DFT results

Task: estimate the PET-OMat-S (machine-learned potential) result for GaCo2Fe (space group P4/mmm).
Answer: V/N 11.7 Å³ per atom
As measured, GaCo2Fe (Fm-3m) has a volume of 11.80 Å³/atom (diffraction).

Task: estimate the rVV10 result for Ta2NiF12 (space group P-1).
Answer: V/N 13.6 Å³ per atom

Task: estimate the DFT-r2SCAN result for GaPtIrFe (space group F-43m) (with the lattice vectors of FeIrNiGa).
Answer: density of states within about 0.2 eV of the Fermi energy 0.681 states/eV per atom, average electron speed at the Fermi level 2.949 10⁵ m/s, spin polarization near EF -58.42 % and largest local magnetic moment (spin contribution) 3.199 μ_B

Q: What does DFT-PBEsol give for Sc2S2Te (space group Immm)?
A: The formation energy is -1.70 eV per atom.

Task: estimate the DFT-PBEsol result for CoMo2 (space group I4/mcm).
Answer: V/N 13.6 Å³ per atom

Task: estimate the PET-OMAD-S+D3(BJ) (machine-learned potential) result for 36H-SiC (space group P3m1) ((0001)-plane biaxial strain: +0.5%).
Answer: E_strain 0.929 meV per atom and average in-plane stress (tensile positive) 2.894 GPa

Task: estimate the DFT-r2SCAN result for Ti2N2Te (space group P-3m1).
Answer: c33 179.3 GPa, c44 69.89 GPa, Voigt-Reuss-Hill Poisson ratio ν_VRH 0.289, longitudinal wave velocity of the polycrystalline aggregate 6.032 km s⁻¹, isotropic aggregate VS 3.283 km s⁻¹ and Debye characteristic temperature from elastic data 449.1 K

Task: estimate the DFT-r2SCAN result for tetragonal SrZrO3 (space group I4/mcm) (at 12 GPa).
Answer: relative volume change -6.491 %

Q: What does PET-OMat-S+D3(BJ) (machine-learned potential) give for Hg2Cd5S6Se (space group R3m)?
A: The formation energy is -0.53 eV per atom.

Q: What does PBEsol+DMFT give for Pb2Cr (space group P6222)?
A: The maximum dynamically screened moment of a d shell in the paramagnetic state is 4.625 μ_B and the max. d-shell μ_inst is 4.670 μ_B.

Task: estimate the MACE-MPA-0 (machine-learned potential) result for BiLa2As (space group P4/mmm).
Answer: K0 52 GPa

Task: estimate the rVV10 result for SnTa2S4Se2 (space group P3m1).
Answer: V/N 22.3 Å³ per atom